Simulation summary

## tetragonal Li10P2Se12Si in P42mc, tetragonal, under uniaxial strain of +0.5% in the [100] direction
hybrid DFT (HSE06) results
lattice constant c: 13.25 Å
density: 3.269 g/cm³
mean distance to the nearest neighbour: 2.352 Å
shortest distance from P to its first shell of neighbours: 2.190 Å
longest distance from P to its first shell of neighbours: 2.218 Å
mean transverse strain: -0.162 %

## trigonal Nb3Ni8Ta in P3m1, trigonal, +1% equibiaxial strain in (10-10)
DFT (r2SCAN) results
lattice constant c: 7.821 Å
density: 10.04 g/cm³
mean distance to the nearest neighbour: 2.486 Å
shortest distance from Ta to its first shell of neighbours: 2.747 Å
longest distance from Ta to its first shell of neighbours: 3.042 Å
strain normal to the (10-10) plane: -0.848 %

## chalcopyrite AgAlS2 in I-42d, +1% biaxial strain in the (100) plane
hybrid DFT (HSE06) results
lattice constant c: 10.48 Å
density: 3.842 g/cm³
mean distance to the nearest neighbour: 2.342 Å
shortest distance from S to its first shell of neighbours: 2.261 Å
longest distance from S to its first shell of neighbours: 2.583 Å
strain normal to the (100) plane: -1.293 %
experiment: unstrained AgAlS2 (chalcopyrite, I-42d): a = 5.707, c = 10.28 Å (298 K), density 3.94 g/cm³

## La2InTe in R-3m, C2/m order
DFT (PBEsol) results
lattice constant c: 21.67 Å
density: 6.496 g/cm³
mean distance to the nearest neighbour: 3.211 Å

## AgInTe2 in I-42d, +0.5% biaxial strain in the (100) plane
hybrid DFT (HSE06) results
lattice constant c: 12.89 Å
density: 5.782 g/cm³
mean distance to the nearest neighbour: 2.814 Å
shortest distance from Te to its first shell of neighbours: 2.813 Å
longest distance from Te to its first shell of neighbours: 2.816 Å
strain normal to the (100) plane: -0.641 %
experiment: unstrained AgInTe2 (I-42d): a = 6.443, c = 12.636 Å; unstrained AgInTe2 (chalcopyrite, I-42d): density 6.08 g/cm³

## tetragonal Ge3HfLa2Rh4 in P-4m2, tetragonal, -1% equibiaxial strain in (100)
DFT (r2SCAN) results
lattice constant c: 10.75 Å
density: 9.483 g/cm³
mean distance to the nearest neighbour: 2.654 Å
shortest distance from Hf to its first shell of neighbours: 2.603 Å
longest distance from Hf to its first shell of neighbours: 2.627 Å
strain normal to the (100) plane: 1.121 %

## tetragonal CHN in I4mm, at 0.5 GPa
HSE06+D3 results
lattice constant c: 4.233 Å
density: 1.155 g/cm³
mean distance to the nearest neighbour: 1.105 Å
shortest distance from C to its first shell of neighbours: 1.083 Å
longest distance from C to its first shell of neighbours: 1.149 Å
change in volume: -6.625 %
experiment: CHN (phase I (tetragonal, high-temperature), I4mm) at ambient pressure: a = 4.63, c = 4.34 Å (diffraction)

## tetragonal calcium squarate in I41/amd, tetragonal, under uniaxial strain of -0.8% in the [100] direction
hybrid DFT (HSE06) results
lattice constant c: 10.26 Å
density: 2.062 g/cm³
mean distance to the nearest neighbour: 1.363 Å
shortest distance from C to its first shell of neighbours: 1.203 Å
longest distance from C to its first shell of neighbours: 1.254 Å
mean transverse strain: 0.122 %
experiment: unstrained CaC4O4 (SrADC type, tetragonal, I41/amd): a = 6.878, c = 10.201 Å (300 K, X-ray diffraction)

## Co4Pd in I4/mmm, +1.5% biaxial strain in the (100) plane
DFT (PBEsol) results
lattice constant c: 17.52 Å
density: 9.799 g/cm³
mean distance to the nearest neighbour: 2.452 Å
shortest distance from Co to its first shell of neighbours: 2.429 Å
longest distance from Co to its first shell of neighbours: 2.653 Å
strain normal to the (100) plane: -1.075 %

## tetragonal BrCl5Cs2Ru in I4mm, tetragonal, under uniaxial strain of -1.5% in the [100] direction
DFT (r2SCAN) results
lattice constant c: 10.34 Å
density: 3.747 g/cm³
mean distance to the nearest neighbour: 2.646 Å
shortest distance from Cl to its first shell of neighbours: 2.338 Å
longest distance from Cl to its first shell of neighbours: 2.361 Å
mean transverse strain: 0.402 %

## hexagonal Ge2Pu in P6/mmm, hexagonal
DFT (PBEsol) results
remark: not the ground state; doubtful
lattice constant c: 3.775 Å

## tetragonal stannous oxide in I4/m, tetragonal, -2.4% equibiaxial strain in (100)
r2SCAN+rVV10 results
lattice constant c: 3.181 Å
density: 5.395 g/cm³
mean distance to the nearest neighbour: 2.105 Å
shortest distance from O to its first shell of neighbours: 2.102 Å
longest distance from O to its first shell of neighbours: 2.120 Å
strain normal to the (100) plane: 2.389 %
experiment: unstrained SnO (tetragonal, P4/nmm): density 6.45 g/cm³ (298 K)

## rhombohedral bismuth(III) selenide in R-3m, rhombohedral, under uniaxial strain of +0.5% in the [11-20] direction
HSE06+D3 results
lattice constant c: 29.45 Å
density: 7.458 g/cm³
mean distance to the nearest neighbour: 2.884 Å
shortest distance from Se to its first shell of neighbours: 2.838 Å
longest distance from Se to its first shell of neighbours: 3.070 Å
mean transverse strain: -0.159 %
experiment: unstrained Bi2Se3 (R-3m): a = 4.14, c = 28.59 Å, density 7.51 g/cm³ (298 K)

## tetragonal Ni2Si2Zr in I4/mmm, tetragonal, +2% equibiaxial strain in (100)
DFT (r2SCAN) results
lattice constant c: 9.834 Å
density: 6.346 g/cm³
mean distance to the nearest neighbour: 2.392 Å
shortest distance from Si to its first shell of neighbours: 2.264 Å
longest distance from Si to its first shell of neighbours: 2.358 Å
strain normal to the (100) plane: -1.798 %
experiment: unstrained Ni2Si2Zr (I4/mmm): a = 3.75, c = 9.68 Å (diffraction)

## tetragonal InRu4Zr5 in P4/mmm, tetragonal, under uniaxial strain of +1.2% in the [100] direction
DFT (r2SCAN) results
lattice constant c: 17.29 Å
density: 8.807 g/cm³
mean distance to the nearest neighbour: 2.851 Å
shortest distance from Zr to its first shell of neighbours: 2.812 Å
longest distance from Zr to its first shell of neighbours: 3.283 Å
mean transverse strain: -0.337 %

## tetragonal O5Sc2Sr2 in P4/mmm, tetragonal, under uniaxial strain of -1% in the [100] direction
hybrid DFT (HSE06) results
lattice constant c: 7.873 Å
density: 4.394 g/cm³
mean distance to the nearest neighbour: 2.179 Å
shortest distance from Sc to its first shell of neighbours: 1.959 Å
longest distance from Sc to its first shell of neighbours: 2.075 Å
mean transverse strain: 0.499 %

## rhombohedral AgInPd2Sc4 in R-3m, rhombohedral, +0.5% equibiaxial strain in (11-20)
DFT (r2SCAN) results
lattice constant c: 23.68 Å
density: 6.507 g/cm³
mean distance to the nearest neighbour: 2.891 Å
shortest distance from Sc to its first shell of neighbours: 2.864 Å
longest distance from Sc to its first shell of neighbours: 3.384 Å
strain normal to the (11-20) plane: -0.525 %

## rhombohedral Bi2CdK2Rb2 in R-3m, rhombohedral, +1% equibiaxial strain in (10-10)
DFT (r2SCAN) results
lattice constant c: 30.41 Å
density: 3.689 g/cm³
mean distance to the nearest neighbour: 3.297 Å
shortest distance from Cd to its first shell of neighbours: 2.751 Å
longest distance from Cd to its first shell of neighbours: 2.751 Å
strain normal to the (10-10) plane: -0.539 %

## hexagonal gadolinia in P-3m1, trigonal, -1.6% equibiaxial strain in (11-20)
DFT (PBEsol) results
lattice constant c: 5.741 Å
density: 8.815 g/cm³
mean distance to the nearest neighbour: 2.284 Å
shortest distance from Gd to its first shell of neighbours: 2.226 Å
longest distance from Gd to its first shell of neighbours: 2.589 Å
strain normal to the (11-20) plane: 1.647 %
experiment: unstrained Gd2O3 (body-centred cubic, Ia-3): density 7.407 g/cm³ (288 K)

## TaW2S4Se2 in P3m1
rev-vdW-DF2 results
remark: doubtful
lattice constant c: 19.40 Å

## SrCu2O2 in I41/amd, -1% biaxial strain in the (100) plane
hybrid DFT (HSE06) results
lattice constant c: 9.736 Å
density: 5.561 g/cm³
mean distance to the nearest neighbour: 1.956 Å
shortest distance from O to its first shell of neighbours: 1.836 Å
longest distance from O to its first shell of neighbours: 1.843 Å
strain normal to the (100) plane: 1.078 %
experiment: unstrained SrCu2O2 (I41/amd): a = 5.48, c = 9.82 Å, density 5.54 g/cm³ (single crystal, X-ray density, X-ray diffraction)

## rhombohedral BrF2Rb in R-3m, rhombohedral
hybrid DFT (HSE06) results
remark: doubtful: two programs disagree under PBEsol
lattice constant c: 18.38 Å

## tetragonal Ba5In8La2Sr in I4/mmm, tetragonal, +2% equibiaxial strain in (100)
DFT (r2SCAN) results
lattice constant c: 33.95 Å
density: 5.498 g/cm³
mean distance to the nearest neighbour: 3.545 Å
shortest distance from Ba to its first shell of neighbours: 3.586 Å
longest distance from Ba to its first shell of neighbours: 4.430 Å
strain normal to the (100) plane: -0.771 %

## TaAs in I41md, -1% uniaxial strain along [100]
DFT (r2SCAN) results
lattice constant c: 11.78 Å
density: 12.27 g/cm³
mean distance to the nearest neighbour: 2.609 Å
shortest distance from As to its first shell of neighbours: 2.606 Å
longest distance from As to its first shell of neighbours: 2.615 Å
mean transverse strain: 0.365 %
experiment: unstrained TaAs (body-centred tetragonal NbAs type, I41md): a = 3.435, c = 11.641 Å (literature crystal structure determination)

## tetragonal HfNi2Si2 in I4/mmm, tetragonal, under uniaxial strain of +0.75% in the [100] direction
DFT (r2SCAN) results
lattice constant c: 9.576 Å
density: 8.759 g/cm³
mean distance to the nearest neighbour: 2.371 Å
shortest distance from Hf to its first shell of neighbours: 2.879 Å
longest distance from Hf to its first shell of neighbours: 3.049 Å
mean transverse strain: -0.231 %

## Ta3WS6 in R3, +2.4% uniaxial strain along [11-20]
DFT (r2SCAN) results
lattice constant c: 18.17 Å
density: 8.649 g/cm³
mean distance to the nearest neighbour: 2.418 Å
shortest distance from S to its first shell of neighbours: 2.386 Å
longest distance from S to its first shell of neighbours: 2.569 Å
mean transverse strain: -1.012 %

## orthorhombic carbon disulphide in Cmce, orthorhombic
HSE06+D3 results
remark: doubtful: two programs disagree under rVV10
lattice constant c: 9.538 Å
experiment: a = 6.344, b = 5.524, c = 8.997 Å (single crystal, 143 K, single-crystal X-ray diffraction, on the paper's own axes)

## gamma-nitrogen
r2SCAN+D3(BJ) results
remark: doubtful
lattice constant c: 5.002 Å
mean distance to the nearest neighbour: 1.107 Å

## hexagonal vanadium digermanide in P6222, hexagonal, +3.6% equibiaxial strain in (11-20)
DFT (r2SCAN) results
lattice constant c: 6.800 Å
density: 7.133 g/cm³
mean distance to the nearest neighbour: 2.648 Å
shortest distance from V to its first shell of neighbours: 2.659 Å
longest distance from V to its first shell of neighbours: 2.891 Å
strain normal to the (11-20) plane: -1.577 %
experiment: VGe2 (C40 (CrSi2 type), P6222): a = 4.806, c = 6.634 Å (metastable, synthesized at high pressure, X-ray powder diffraction)

## anti-Ruddlesden–Popper As2Ca4O, -0.75% equibiaxial strain in (100)
hybrid DFT (HSE06) results
lattice constant c: 15.32 Å
density: 3.439 g/cm³
mean distance to the nearest neighbour: 2.558 Å
shortest distance from O to its first shell of neighbours: 2.256 Å
longest distance from O to its first shell of neighbours: 2.280 Å
strain normal to the (100) plane: 0.304 %
experiment: unstrained As2Ca4O (I4/mmm): c = 15.449 Å

## In5C3N in P63mc, -1.5% biaxial strain in the (10-10) plane
DFT (r2SCAN) results
lattice constant c: 24.96 Å
density: 6.995 g/cm³
mean distance to the nearest neighbour: 2.185 Å
shortest distance from In to its first shell of neighbours: 2.124 Å
longest distance from In to its first shell of neighbours: 2.530 Å
strain normal to the (10-10) plane: 1.245 %

## tetragonal Lu3Ni2Pd in P4/mmm, tetragonal, +2% equibiaxial strain in (100)
DFT (r2SCAN) results
lattice constant c: 10.26 Å
density: 11.04 g/cm³
mean distance to the nearest neighbour: 2.881 Å
shortest distance from Lu to its first shell of neighbours: 2.861 Å
longest distance from Lu to its first shell of neighbours: 3.626 Å
strain normal to the (100) plane: -1.581 %